Simulation summary

Measurements on Al4CaO7 (C2/c) find a volume of 12.42 Å³/atom (295 K, diffraction). Within SCAN, monoclinic Al4CaO7 (space group C2/c) is found to have a cell volume per atom of 12.3 A^3/atom.